Simulation summary

hybrid DFT (HSE06) gives wolframite InTaO4 (P2/c) a calculated smallest direct gap of 5.444 eV and a hole mass (harmonic mean over directions) of 1.889 m_e.
In experiments on unstrained AgGaO2 (β, cristobalite structure, Pna21), the band gap is 2.18 eV. DFT-LDA predicts that 3R-silver gallate (+1.6% uniaxial strain along [0001], other dimensions held) has a calculated smallest direct gap of 1.829 eV.
GW (G₀W₀@HSE06) predicts that Zn2PbSe4 (I-4, No. 82) (on the lattice of Zn2SnSe4) has a calculated smallest direct gap of 1.088 eV.
hybrid DFT (HSE06) gives LiCa2AgCl6 (R3) (+2% biaxial strain in the (0001) plane, other dimensions held) a calculated smallest direct gap of 5.246 eV, a hole mass (harmonic mean over directions) of 2.685 m_e, an energy relative to the unstrained cell of 3.381 meV/atom and a mean in-plane stress, positive in tension of 1.151 GPa.
GW (G₀W₀@PBE) predicts that CO2 (Pa-3) has a calculated smallest direct gap of 10.50 eV.
B3PW91 gives C22H12S2 (P2_1, No. 4) (+3% shear strain between [010] and [100]) (remark: doubtful: the cells may differ in a second way, such as a distortion that only some of them made, so their differences needn't come from the stated change) a calculated smallest direct gap of 2.446 eV.
GW (G₀W₀@r2SCAN) predicts that a sheet of GeBi2Se4 has a calculated smallest direct gap of 1.012 eV.
In experiments on unstrained MgGeO3 (Pbca), the optical gap is 5.68 eV (polycrystal, 295 K, diffuse reflectance). hybrid DFT (HSE06) predicts that ilmenite-type magnesium metagermanate (R-3, No. 148) (+0.5% uniaxial strain along [0001]) has a calculated smallest direct gap of 6.146 eV, a hole mass (harmonic mean over directions) of 1.593 m_e, an energy relative to the unstrained cell of 0.159 meV/atom and a uniaxial stress, positive in tension of 1.440 GPa.